DFT results

Within DFT-PBE, magnesium tin nitride (MgSnN2) in P3m1, trigonal is found to have a lattice constant a of 3.453 Å, a lattice constant c of 5.596 Å, a density of 4.916 g/cm³, a mean distance to the nearest neighbour of 2.065 Å, a shortest distance from N to its first shell of neighbours of 2.012 Å and a longest distance from N to its first shell of neighbours of 2.162 Å. Pt2Al3 in P-3m1, trigonal ((0001) plane strained biaxially by -0.8%) was studied in DFT-PBEsol, where its lattice constant a equals 4.174 Å, its lattice constant c equals 5.208 Å, its density equals 9.957 g/cm³, its mean distance to the nearest neighbour equals 2.513 Å, its shortest distance from Pt to its first shell of neighbours equals 2.502 Å and its longest distance from Pt to its first shell of neighbours equals 2.962 Å. When unstrained Pt2Al3 (Ni2Al3 type, P-3m1) is measured, a = 4.207, c = 5.173 Å (powder XRD with LaB6 standard). When unstrained Pt2Al3 (phase not stated) is measured, the density is 9.862 g/cm³ (phase stable below 1794 K, X-ray). α-nickel(II) sulfide in P63/mmc, hexagonal was studied in DFT-PBE, where its lattice constant a equals 3.449 Å, its lattice constant c equals 5.192 Å, its density equals 5.634 g/cm³, its mean distance to the nearest neighbour equals 2.377 Å, its shortest distance from Ni to its first shell of neighbours equals 2.377 Å and its longest distance from Ni to its first shell of neighbours equals 2.596 Å. Measurements on it find a = 9.62 Å (β, hexagonal) and a density of 5.5 g/cm³ (NiAs type). ordered In0.5Ga0.5S0.25Se0.75 in P3m1, trigonal ((0001) plane strained biaxially by -2.4%) was studied in PBE+D3(BJ), where its lattice constant a equals 3.758 Å, its lattice constant c equals 16.48 Å, its density equals 5.255 g/cm³, its mean distance to the nearest neighbour equals 2.516 Å, its shortest distance from S to its first shell of neighbours equals 2.394 Å and its longest distance from S to its first shell of neighbours equals 2.394 Å. Sr3LaMn2O8 in Amm2, orthorhombic was studied in PBE+U, where its lattice constant a equals 5.544 Å, its lattice constant b equals 5.542 Å and its lattice constant c equals 12.44 Å. Within PBE+U, Ag4MnVO6 in C2/c, monoclinic is found to have a lattice constant a of 5.596 Å, a lattice constant b of 9.316 Å, a lattice constant c of 12.83 Å and a β of the conventional cell of 100.1 °. Within DFT-PBE, Hf2Zr3O10 in R-3m (at 2 GPa) is found to have a lattice constant a of 3.596 Å, a lattice constant c of 44.05 Å, a density of 7.983 g/cm³, a mean distance to the nearest neighbour of 2.194 Å, a shortest distance from O to its first shell of neighbours of 2.182 Å and a longest distance from O to its first shell of neighbours of 2.222 Å. cubic Laves phase CaNi2 was studied in DFT-PBE, where its lattice constant a equals 7.201 Å, its density equals 5.601 g/cm³, its mean distance to the nearest neighbour equals 2.693 Å, its shortest distance from Ni to its first shell of neighbours equals 2.546 Å and its longest distance from Ni to its first shell of neighbours equals 2.546 Å. Measurements on CaNi2 (Fd-3m) find a = 7.252 Å (cubic Laves phase, powder XRD). Within DFT-PBE, cubic STO in Pm-3m, cubic (P = 4 GPa) is found to have a lattice constant a of 3.912 Å, a density of 5.090 g/cm³, a mean distance to the nearest neighbour of 2.118 Å, a shortest distance from O to its first shell of neighbours of 1.956 Å, a longest distance from O to its first shell of neighbours of 1.956 Å and a change in volume of -2.223 %. Measurements on SrTiO3 (Pm-3m) at ambient pressure find a density of 5.13 g/cm³ (synthetic). Measurements on SrTiO3 (perovskite, Pm-3m) at ambient pressure find a = 3.905 Å (298 K). Within PBE+D3(BJ), Bi2Te in P4/nmm, tetragonal (P = 2 GPa) is found to have a lattice constant a of 3.864 Å, a lattice constant c of 11.58 Å, a density of 10.48 g/cm³, a mean distance to the nearest neighbour of 3.216 Å, a shortest distance from Te to its first shell of neighbours of 3.179 Å and a longest distance from Te to its first shell of neighbours of 3.179 Å. Within DFT-PBE, Nb4AsP3 in Cm (+0.8% biaxial strain in the (100) plane) is found to have a lattice constant a of 11.91 Å, a lattice constant b of 3.388 Å, a lattice constant c of 6.843 Å, a density of 6.775 g/cm³, a mean distance to the nearest neighbour of 2.557 Å and a shortest distance from P to its first shell of neighbours of 2.542 Å. Within r2SCAN+D3(BJ), TaWMo2S8 in Imm2 (+2.4% biaxial strain in the (010) plane) is found to have a lattice constant a of 3.287 Å, a lattice constant b of 24.32 Å, a lattice constant c of 5.700 Å, a density of 5.927 g/cm³, a mean distance to the nearest neighbour of 2.428 Å and a shortest distance from Ta to its first shell of neighbours of 2.449 Å. K2AuGaCl6 in Fm-3m, cubic was studied in DFT-PBEsol, where its lattice constant a equals 10.02 Å, its density equals 3.681 g/cm³ and its mean distance to the nearest neighbour equals 2.650 Å. Within DFT-PBEsol, lanthanum yttrium oxide (LaYO3) in P3m1, trigonal is found to have a lattice constant a of 3.779 Å, a lattice constant c of 5.912 Å, a density of 6.263 g/cm³, a mean distance to the nearest neighbour of 2.308 Å, a shortest distance from La to its first shell of neighbours of 2.323 Å and a longest distance from La to its first shell of neighbours of 2.582 Å. Zr2TiMoSi8 in P2 (+2% uniaxial strain along [100]) was studied in DFT-PBE, where its lattice constant a equals 6.204 Å, its lattice constant b equals 4.906 Å, its lattice constant c equals 6.055 Å, its density equals 4.967 g/cm³, its mean distance to the nearest neighbour equals 2.575 Å and its shortest distance from Si to its first shell of neighbours equals 2.524 Å. ordered MoS1.5Se0.5 in P3m1, trigonal was studied in PBE+D3(BJ), where its lattice constant a equals 3.179 Å, its lattice constant c equals 12.22 Å, its density equals 5.700 g/cm³, its mean distance to the nearest neighbour equals 2.421 Å, its shortest distance from Mo to its first shell of neighbours equals 2.397 Å and its longest distance from Mo to its first shell of neighbours equals 2.517 Å.